Within PBEsol, Si substituting for Ge in UCu2Ge2 (I4/mmm) (1 in 10) is found to have a density of electronic states g(E) within roughly 0.4 eV on either side of the Fermi level of 1.374 states/eV per atom, a spin polarization P close to the Fermi level of 72.06 %, a total magnetic moment per cell of 12.72 μ_B and a maximum local spin moment of 2.126 μ_B.
The (110) facet of Ba$_{2}$SeTe (P4/mmm) (13.5 Å thick film) was studied in HISS+SOC, where its VBM depth below vacuum equals 4.86 eV.
Within r2SCAN, Sn$_{3}$Ba$_{8}$GeP$_{8}$ (P1) is found to have a mean nearest-neighbour (NN) distance of tin for a coordination number of 3 of 2.583 Å.
Within r²SCAN+rVV10, a neutral Co vacancy in Ca3CoMnO6 (R-3c) (44-atom cell) (remark: doubtful: the run may have ended in a false, metastable or unconverged electronic or spin state) is found to have a calculated largest energy gap near the Fermi level of 1.276 eV and a calculated HOMO-LUMO energy gap ΔE$_{HL}$ of 0.000 eV. In the lab, Ca3CoMnO6 (R-3c) shows a band gap of 1.73 eV (film, UV-visible absorption).
The (110) facet of DyAsO$_{4}$ (I4$_{1}$/amd) (5.0 Å thick film) was studied in SOGGA, where its maximum local spin moment equals 4.815 μ_B.
The (110) facet of CuIrRu (P4/nmm) (7.6 Å thick film) was studied in r2SCAN, where its work function φ equals 5.05 eV.
Within PET-OMat-S (machine-learned potential), Hf5ZrFeSn2 (Amm2) is found to have a formation enthalpy of -0.34 eV atom⁻¹.
Within HSE06, the (001) facet of CoAsTe (P2$_{1}$3) (14.8 Å thick film) is found to have a calculated bandgap of 1.01 eV.
CuCa$_{4}$ (P$\bar{1}$) was studied in vdW-DF-cx, where its density of electronic states g(E) within roughly 0.4 eV on either side of the Fermi level equals 0.948 states/eV per atom.
The (110) facet of MgBa$_{5}$ (P4/mmm) (6.1 Å thick film) was studied in r2SCAN, where its work function φ equals 2.31 eV.
AgYMg (P$\bar{6}$2m) was studied in HSE12, where its density of electronic states g(E) within roughly 0.4 eV on either side of the Fermi level equals 0.602 states/eV per atom.
Co$_{3}$Mn$_{2}$Si (Cmmm) was studied in r2SCAN, where its bulk modulus K equals 210 GPa.
Within r2SCAN, a Cu$_\text{Mn}$ center (next to 8 Mn) in CoMn$_{3}$ (Fm$\bar{3}$m) (sublattice concentration 1/24) is found to have a density of electronic states g(E) within roughly 0.4 eV on either side of the Fermi level of 0.832 states/eV per atom, a spin polarization P close to the Fermi level of -2.30 %, a total magnetic moment per cell of 91.45 μ_B and a maximum local spin moment of 3.592 μ_B.
Within HSE06, In6P5As (C2) is found to have a calculated direct gap E$_{g}$,dir of 1.188 eV.
The (111) surface of Rh3Sn (Pm-3m) (9.0 Å film) was studied in rev-vdW-DF2, where its density of electronic states g(E) within roughly 0.2 eV on either side of the Fermi level equals 1.126 states/eV per atom.
The (010) facet of SnPb$_{4}$S$_{5}$ (C2/m) (4.1 Å thick film) was studied in r2SCAN, where its ⟨d$_{NN}$⟩ equals 2.678 Å, its slab thickness between the outermost nuclei equals 2.107 Å and its shortest interatomic distance d$_{min}$ equals 2.603 Å.